Computed values

Formula & Symmetry & System & measured & Method & Theoretical E$_{gap}$ [eV] \\
\hline
hexagonal ScCaGeH & No. 187 & - & - & HSE06 hybrid DFT & 0.00 \\
trigonal Cd$_{2}$CaAs$_{2}$ & No. 164 & - & - & r2SCAN meta-GGA & 0.84 \\
Heusler Ga$_{2}$RhLi & - & - & band gap = 0 eV (a metal, no gap) & vdW-DF-cx & 0.00 \\
wurtzite GeC & - & -1% isotropic strain within the (0001) plane & - & GW (G0W0@PBE) & 3.08 \\
zincblende InP & - & ε = +2.4% along [110], all other strain components zero & unstrained InP (zincblende, F-43m): band gap = 1.34 eV (300 K, direct) & DFT (PBEsol) & 0.37 \\
trigonal Ga$_{3}$Pt$_{2}$ & No. 164 & +1.5% isotropic strain within the (0001) plane & - & PBE+SOC & 0.00 \\
wurtzite InN & P63mc & at 4.5 GPa & InN (P63mc) at ambient pressure: band gap = 0.7 eV (approximate) & AM05 & 0.00 \\
cubic CdSc & No. 221 & lattice parameters set to AgCd values & - & RPBE & 0.00 \\
half-Heusler NbRuSb & F-43m & - & - & DFT-LDA & 0.30 \\
2H-SnS$_{2}$ & No. 164 & - & band gap = 2.21 eV (CdI2 type, indirect, optical absorption) & HSE06@PBE & 2.03 \\
tetragonal Ga$_{3}$P$_{2}$Sb & No. 119 & - & Ga3P2Sb (alloy, F-43m): band gap = 1.7 eV (film, spectroscopic ellipsometry) & PW91+SOC & 0.35 \\
zinc-blende ZnSe & F-43m & -0.75% biaxial strain in the (001) plane & unstrained ZnSe (cubic, F-43m): band gap = 2.8 eV & HSE06@PBE & 2.38 \\